{"compound": "orthorhombic NiSi (nickel monosilicide)", "space_group": "Pnma", "system": "(111)-oriented surface, outer planes as cut: Ni/Si/Ni/Ni at depths of 0.0/0.2/1.0/1.2 Å, axes: 5.2 × 3.4 × 5.6 Å", "experiment": "NiSi (Pnma): work function = 4.84 eV (approximate value)", "method": "r2SCAN+rVV10//rev-vdW-DF2", "remark": "not checked against measurements; the surface reconstructs far from this termination", "work function [eV]": 4.81}
{"compound": "tetragonal Al3Ti (titanium trialuminide)", "space_group": "I4/mmm", "system": "(213)-oriented surface, outer planes as cut: Al/Al/Ti/Al at depths of 0.0/0.4/0.7/1.1 Å, axes: 3.8 × 3.8 × 8.6 Å", "method": "optB88-vdW//rev-vdW-DF2", "remark": "not checked against measurements", "work function [eV]": 4.16}
{"compound": "Rh(111) with 0.25 ML of adsorbed Cl", "method": "r2SCAN+rVV10", "remark": "the slab's magnetism may be an artefact; the added element's arrangement is assumed", "work function [eV]": 5.15}
{"compound": "NiSi2 (nickel disilicide)", "system": "(132)-oriented surface, fluorite-type, no reconstruction, stepped surface with (111) terraces ending in a full Si-Ni-Si layer, edge termination ranked second in stability by PBEsol at the midpoint of the chemical potential range, minimum coordination number 5 (on Si), 1 extra Si atom per period with respect to the crystal and its terraces", "method": "LDA on rescaled PBEsol geometries", "remark": "not checked against measurements", "work function [eV]": 4.90}
{"compound": "cubic Ir (iridium)", "space_group": "Fm-3m", "system": "(354)-oriented surface, vicinal to (111), no surface reconstruction", "experiment": "Ir (phase not stated): work function = 5.4 eV (Richardson work function, thermionic emission)", "method": "GGA-PBEsol", "remark": "not checked against measurements", "work function [eV]": 5.37}
{"compound": "MoSi2 (moly disilicide)", "system": "crystal surface cut parallel to the (1 1 -1) plane, C11b structure, unreconstructed, vicinal to (110), third lowest-energy edge termination in PBEsol at midway chemical potentials, whose least coordinated atom is Mo with 5 neighbours, with 1 fewer Si atom per period than the crystal and its terraces would have", "method": "LDA on rescaled PBEsol geometries", "remark": "not checked against measurements", "work function [eV]": 3.93}
{"compound": "Ru(0001) with one in four surface atoms substituted by Zn", "method": "RPBE", "remark": "the added element's arrangement is assumed", "work function [eV]": 4.68}
{"compound": "tetragonal ZrAl3 (zirconium trialuminide)", "space_group": "I4/mmm", "system": "(001)-oriented surface, outer planes as cut: Al2/Al/Zr/Al2 at depths of 0.0/2.2/2.3/4.3 Å, axes: 4.0 × 4.0 × 17.3 Å", "experiment": "ZrAl3 (phase not stated): work function = 3.31 eV (1400 K, approximate)", "method": "r2SCAN+rVV10//rev-vdW-DF2", "remark": "not checked against measurements", "work function [eV]": 4.26}
{"compound": "W(110) with one in four surface atoms substituted by Au", "method": "r2SCAN+rVV10", "remark": "the added element's arrangement is assumed", "work function [eV]": 5.06}
{"compound": "Cu(100) under 1.5% of biaxial tension", "method": "r2SCAN+rVV10", "work function [eV]": 4.57}
{"compound": "monoclinic CuAl(110) surface", "space_group": "C2/m", "system": "outer planes as cut: Cu/Al/Al/Al at depths of 0.0/0.5/0.9/1.4 Å, axes: 12.1 × 4.1 × 6.9 Å", "method": "rev-vdW-DF2", "remark": "not checked against measurements", "work function [eV]": 4.49}
{"compound": "orthorhombic ZrSi2 (zirconium disilicide)", "space_group": "Cmcm", "system": "(130)-oriented surface, outer planes as cut: Zr/Si/Si/Zr at depths of 0.0/0.1/1.0/1.1 Å, axes: 3.7 × 14.8 × 3.7 Å", "experiment": "ZrSi2 (Cmcm): work function = 3.95 eV", "method": "RPBE//rev-vdW-DF2", "remark": "not checked against measurements", "work function [eV]": 3.17}
{"compound": "cubic Al (aluminium)", "space_group": "Fm-3m", "system": "(112)-oriented surface, vicinal to (111), no surface reconstruction", "experiment": "Al (α-Al, fcc, Fm-3m): work function = 4.28 eV", "method": "r2SCAN+rVV10 on rescaled PBEsol geometries", "remark": "not checked against measurements", "work function [eV]": 4.27}
{"compound": "cubic RuAl (ruthenium monoaluminide)", "space_group": "Pm-3m", "system": "crystal surface cut parallel to the (3 2 -1) plane, vicinal to (110), no surface reconstruction", "method": "GGA-PBEsol", "remark": "not checked against measurements", "work function [eV]": 4.69}
{"compound": "tetragonal VAl3 (vanadium trialuminide)", "space_group": "I4/mmm", "system": "(213)-oriented surface, outer planes as cut: Al/Al/V/Al at depths of 0.0/0.4/0.7/1.1 Å, axes: 3.8 × 3.8 × 8.3 Å", "method": "RPBE//rev-vdW-DF2", "remark": "not checked against measurements", "work function [eV]": 4.05}
{"compound": "PdAl", "space_group": "P213", "system": "(201) surface, outer planes as cut: Al/Pd/Pd/Pd at depths of 0.0/0.2/0.4/0.8 Å", "method": "rev-vdW-DF2", "remark": "not checked against measurements", "work function [eV]": 4.64}
{"compound": "orthorhombic Ni2Si (dinickel silicide)", "space_group": "Pnma", "system": "(111)-oriented surface, outer planes as cut: Ni/Ni/Ni/Ni at depths of 0.0/0.1/0.3/0.4 Å, axes: 5.0 × 3.7 × 7.0 Å", "experiment": "Ni2Si (Pnma): work function = 4.94 eV", "method": "r2SCAN+rVV10//rev-vdW-DF2", "remark": "not checked against measurements", "work function [eV]": 4.67}
{"compound": "cubic TiN (titanium(III) nitride)", "space_group": "Fm-3m", "system": "(223)-oriented surface, unreconstructed stepped surface with N-terminated (111) terraces, edge termination ranked second in stability by PBEsol at midpoint chemical potentials, minimum coordination number 3 (on Ti), N-deficient by 1.3 atoms per period vs. bulk and terraces", "experiment": "TiN (Fm-3m): work function = 4.6 eV", "method": "RPBE on rescaled PBEsol geometries", "remark": "not checked against measurements", "work function [eV]": 4.73}
{"compound": "cubic NiAl (nickel monoaluminide)", "space_group": "Pm-3m", "system": "(111)-oriented surface, outer planes as cut: Al/Ni/Al/Ni at depths of 0.0/0.8/1.7/2.5 Å", "experiment": "NiAl (Pm-3m): work function = 4.8 eV (single crystal, (110) face)", "method": "RPBE//rev-vdW-DF2", "remark": "not checked against measurements", "work function [eV]": 4.25}
{"compound": "hexagonal WAl5(0001) surface", "space_group": "P6322", "system": "outer planes as cut: Al3/Al2W/Al3/Al2W at depths of 0.0/2.2/4.4/6.6 Å", "method": "r2SCAN+rVV10//rev-vdW-DF2", "remark": "not checked against measurements", "work function [eV]": 4.41}
{"compound": "Rh2Si", "space_group": "Pnma", "system": "(012) surface, outer planes as cut: Rh/Rh/Si/Si at depths of 0.0/0.1/0.3/0.5 Å, axes: 5.5 × 3.9 × 7.4 Å", "method": "rev-vdW-DF2", "remark": "not checked against measurements", "work function [eV]": 4.89}
{"compound": "bare Ni(111)", "method": "r2SCAN+rVV10", "work function [eV]": 4.99}
{"compound": "orthorhombic IrSi (iridium monosilicide)", "space_group": "Pnma", "system": "(201)-oriented surface, outer planes as cut: IrSi/IrSi/Ir/Si at depths of 0.0/1.0/1.2/1.6 Å, axes: 5.6 × 3.3 × 6.3 Å", "experiment": "IrSi (Pnma): work function = 5.08 eV (photoemission in UHV)", "method": "rev-vdW-DF2", "remark": "not checked against measurements", "work function [eV]": 5.11}
{"compound": "orthorhombic HfSi (hafnium monosilicide)", "space_group": "Pnma", "system": "(100)-oriented surface, outer planes as cut: Hf/Si/Si/Hf at depths of 0.0/0.9/1.5/2.4 Å, axes: 6.9 × 3.8 × 5.2 Å", "method": "RPBE//rev-vdW-DF2", "remark": "not checked against measurements", "work function [eV]": 2.74}
{"compound": "cubic Mo (molybdenum)", "space_group": "Im-3m", "system": "crystal surface cut parallel to the (9 9 -2) plane, vicinal to (110), no surface reconstruction", "method": "GGA-PBEsol", "remark": "not checked against measurements", "work function [eV]": 4.45}
{"compound": "cubic CoSi2 (cobalt disilicide)", "space_group": "Fm-3m", "system": "(311)-oriented surface, outer planes as cut: Si/Si/Co/Si at depths of 0.0/0.8/1.2/1.6 Å", "experiment": "CoSi2 (Fm-3m): work function = 4.4 eV", "method": "rev-vdW-DF2", "remark": "not checked against measurements", "work function [eV]": 4.87}
{"compound": "tetragonal Al3Ta (tantalum trialuminide)", "space_group": "I4/mmm", "system": "(213)-oriented surface, outer planes as cut: Ta/Al/Al/Al at depths of 0.0/0.4/0.7/1.1 Å, axes: 3.8 × 3.8 × 8.6 Å", "experiment": "Al3Ta (phase not stated): work function = 3 eV (1500 K, approximate)", "method": "optB88-vdW//rev-vdW-DF2", "remark": "not checked against measurements", "work function [eV]": 4.12}
{"compound": "orthorhombic TiSi (titanium monosilicide)", "space_group": "Pnma", "system": "(111)-oriented surface, outer planes as cut: Ti/Si/Ti/Si at depths of 0.0/0.3/0.4/1.0 Å, axes: 6.5 × 3.6 × 5.0 Å", "method": "RPBE//rev-vdW-DF2", "remark": "not checked against measurements", "work function [eV]": 3.61}
{"compound": "Pt(111) under 3% of biaxial compression", "method": "GGA-PBEsol", "work function [eV]": 5.83}
{"compound": "CuAl2", "space_group": "I4/mcm", "system": "(101) surface, outer planes as cut: Cu/Al/Al/Cu at depths of 0.0/0.3/1.5/1.9 Å, axes: 6.0 × 6.0 × 4.9 Å", "method": "rev-vdW-DF2", "remark": "not checked against measurements", "work function [eV]": 4.42}
{"compound": "WSi2", "space_group": "I4/mmm", "system": "(100) surface, axes: 3.2 × 3.2 × 7.9 Å", "experiment": "WSi2 (I4/mmm): work function = 4.62 eV", "method": "r2SCAN+rVV10//rev-vdW-DF2", "remark": "not checked against measurements", "work function [eV]": 5.10}
{"compound": "cubic Mo3Si (trimolybdenum silicide)", "space_group": "Pm-3n", "system": "(210)-oriented surface, outer planes as cut: Mo/Mo4Si/Mo/Si at depths of 0.0/0.5/1.1/1.6 Å", "method": "optB88-vdW//rev-vdW-DF2", "remark": "not checked against measurements", "work function [eV]": 4.59}